Li₄SrSb₂ (R3̄m), +3% shear strain between [1-100] and [0001] by DFT-r2SCAN → strain energy 1.356 meV atom⁻¹, shearing stress 0.617 GPa
TaWRu₄Rh₂ (C2/m) by DFT-r2SCAN → electrical resistivity at 300 K 15 uOhm cm
CaZrHf₂O₇ (C2), +1% biaxial strain in the (001) plane by DFT-HSE06 → wavenumber of the lowest-lying optical phonon at the Brillouin zone centre (negative if imaginary) 62.70 cm-1
CaMgLa₂ (Pmm2) by MS0 → V/N 34 Å³ per atom
Mg₃Sc₂Fe (P4/mmm) by DFT-HSE06 → near-Fermi-level density of states (DOS, window half-width ≈ 0.2 eV) 0.334 states/eV per atom, modulus of rigidity (Hill average) 38.88 GPa, VRH Young's modulus 94.83 GPa, elastic stiffness constant C11 146.8 GPa, elastic stiffness constant C12 10.79 GPa, elastic stiffness constant C13 39.47 GPa
AgMgSn (I4mm) by BEEF-vdW → V/N 22 Å³ per atom
LiCa2Mg3Au6 (Cmmm) by HSE03 → V/N 20 Å³ per atom
2H β-GaSe, -0.75% uniaxial strain along [1-100] by rVV10 → V/N 26 Å³ per atom [expt.: unstrained GaSe (P63/mmc): volume = 24.24 Å³/atom (diffraction)]